Simulation summary

## MgNb2N4 [#9], compare: mixture
DFT (PBEsol) results
V_PBEsol: 12.19 Å³/atom
E_form at the PBEsol level: -1.012 eV atom⁻¹

## Li3DyS3 [P-31m], compare: mixture
DFT (PBEsol) results
remark: 4f levels left out
V_PBEsol: 18.58 Å³/atom
E_form at the PBEsol level: -1.622 eV atom⁻¹

## Pr5Pt3Au [#193], compare: mixture
DFT (PBEsol) results
remark: 4f levels left out
V_PBEsol: 25.18 Å³/atom
E_form at the PBEsol level: -0.738 eV atom⁻¹

## Tl2PtI6 [P4/mnc], compare: mixture
DFT (PBEsol) results
V_PBEsol: 34.59 Å³/atom
E_form at the PBEsol level: -0.367 eV atom⁻¹

## TbAuSn [#186], compare: structure
DFT (PBEsol) results
remark: 4f levels left out
V_PBEsol: 22.86 Å³/atom
E_form at the PBEsol level: -0.886 eV atom⁻¹

## Ni2GaAl [#225], compare: mixture
DFT (PBEsol) results
V_PBEsol: 11.77 Å³/atom
E_form at the PBEsol level: -0.546 eV atom⁻¹

## Cs2SrF4 [#139], compare: mixture
DFT (PBEsol) results
V_PBEsol: 23.43 Å³/atom
E_form at the PBEsol level: -3.194 eV atom⁻¹

## ZrSiSb [#129], compare: mixture
DFT (PBEsol) results
V_PBEsol: 19.80 Å³/atom
E_form at the PBEsol level: -0.686 eV atom⁻¹

## ReTcB4 [Pmmn], compare: mixture
DFT (PBEsol) results
V_PBEsol: 8.92 Å³/atom
E_form at the PBEsol level: -0.477 eV atom⁻¹

## Ba2LaAl2NbO9 [#164], compare: mixture
DFT (PBEsol) results
V_PBEsol: 11.95 Å³/atom
E_form at the PBEsol level: -3.129 eV atom⁻¹

## Li2PtS2 [#71], compare: mixture
DFT (PBEsol) results
V_PBEsol: 17.81 Å³/atom
E_form at the PBEsol level: -0.890 eV atom⁻¹

## Tb2NiSb4 [#115], compare: elements
DFT (PBEsol) results
remark: 4f levels left out
V_PBEsol: 24.06 Å³/atom
E_form at the PBEsol level: -0.799 eV atom⁻¹

## CaCu2S2 [I41/amd], compare: structure
DFT (PBEsol) results
V_PBEsol: 18.93 Å³/atom
E_form at the PBEsol level: -0.899 eV atom⁻¹

## CsCl-type nickel beryllide, compare: elements
DFT (PBEsol) results
V_PBEsol: 8.62 Å³/atom
E_form at the PBEsol level: -0.488 eV atom⁻¹

## Zr4IrSi4 [#12], compare: mixture
DFT (PBEsol) results
V_PBEsol: 16.82 Å³/atom
E_form at the PBEsol level: -1.071 eV atom⁻¹

## Y3Ag3Sn2Se8 [#166], compare: mixture
DFT (PBEsol) results
V_PBEsol: 23.86 Å³/atom
E_form at the PBEsol level: -0.973 eV atom⁻¹

## Th3P4-type zirconium(IV) nitride, compare: structure
DFT (PBEsol) results
V_PBEsol: 10.76 Å³/atom
E_form at the PBEsol level: -1.684 eV atom⁻¹
experiment: volume = 10.94 Å³/atom (diffraction)

## Be6B2O9 [#4], compare: mixture
DFT (PBEsol) results
V_PBEsol: 6.93 Å³/atom
E_form at the PBEsol level: -2.686 eV atom⁻¹

## BaF2 [P4/nmm], compare: structure
DFT (PBEsol) results
V_PBEsol: 17.65 Å³/atom
E_form at the PBEsol level: -3.838 eV atom⁻¹
experiment: BaF2 (Fm-3m): volume = 19.86 Å³/atom (diffraction); BaF2 (fluorite, Fm-3m): formation enthalpy = -1209 kJ/mol

## Ti3Pt3ZnSb2 [#156], compare: mixture
DFT (PBEsol) results
V_PBEsol: 18.87 Å³/atom
E_form at the PBEsol level: -0.699 eV atom⁻¹

## Mg(OH)2 (magnesium hydroxide) [#43], compare: structure
DFT (PBEsol) results
V_PBEsol: 7.22 Å³/atom
E_form at the PBEsol level: -1.767 eV atom⁻¹
experiment: Mg(OH)2 (P-3m1): formation enthalpy = -924.54 kJ/mol (298.15 K); Mg(OH)2 (P-3m1): volume = 8.20 Å³/atom (diffraction)

## Sr2RuN2 [#139], compare: mixture
DFT (PBEsol) results
V_PBEsol: 18.59 Å³/atom
E_form at the PBEsol level: -0.505 eV atom⁻¹

## ZrIrSi [Pnma], compare: elements
DFT (PBEsol) results
V_PBEsol: 15.77 Å³/atom
E_form at the PBEsol level: -1.176 eV atom⁻¹

## CaNi3O6 [#12], compare: mixture
DFT (PBEsol) results
V_PBEsol: 11.38 Å³/atom
E_form at the PBEsol level: -1.307 eV atom⁻¹
maximum atomic moment m_max at the PBEsol level: 0.81 μ_B

## MgBe4TeSe4 [P21], compare: mixture
DFT (PBEsol) results
V_PBEsol: 19.49 Å³/atom
E_form at the PBEsol level: -0.765 eV atom⁻¹

## D88 Zr5Si3, compare: mixture
DFT (PBEsol) results
V_PBEsol: 18.77 Å³/atom
E_form at the PBEsol level: -0.891 eV atom⁻¹
experiment: volume = 18.71 Å³/atom (diffraction), formation enthalpy = -613 kJ/mol, or -0.794 eV/atom

## ZnPdF6 [#148], compare: mixture
DFT (PBEsol) results
V_PBEsol: 12.26 Å³/atom
E_form at the PBEsol level: -1.677 eV atom⁻¹
experiment: volume = 12.10 Å³/atom (diffraction)

## YNi2Ge2 [#139], compare: unasked
DFT (PBEsol) results
V_PBEsol: 15.62 Å³/atom
E_form at the PBEsol level: -0.759 eV atom⁻¹

## YZr3Si4 [#51], compare: mixture
DFT (PBEsol) results
V_PBEsol: 18.10 Å³/atom
E_form at the PBEsol level: -0.972 eV atom⁻¹

## solid hydrogen peroxide (H2O2), compare: mixture
DFT (PBEsol) results
V_PBEsol: 7.66 Å³/atom
E_form at the PBEsol level: -0.617 eV atom⁻¹
experiment: volume = 8.24 Å³/atom (diffraction)

## Zn2Si2BN5 [#4], compare: mixture
DFT (PBEsol) results
V_PBEsol: 9.23 Å³/atom
E_form at the PBEsol level: -0.871 eV atom⁻¹

## V2B2C [#166], compare: mixture
DFT (PBEsol) results
V_PBEsol: 8.13 Å³/atom
E_form at the PBEsol level: -0.650 eV atom⁻¹